First-principles data

Calculations on Pt3YGe [P4mm, tetragonal] with HSE06 yield a computed band gap of 0.00 eV.

With HSE06, we obtain for CuNbO3 [R-3] a computed smallest direct gap of 2.378 eV. As measured, CuNbO3 (C2/m) has a smallest direct gap of 2.09 eV (powder, diffuse reflectance).

Calculations on Na2LiWO3H3 [R3] with LDA (remark: doubtful: it includes the strain energy of another functional's geometry) yield an energy of formation of -1.46 eV per atom.

Calculations on Ba2Ag4InSi3 [P-4m2] with LAK yield a volume of 24.5 Å³ per atom.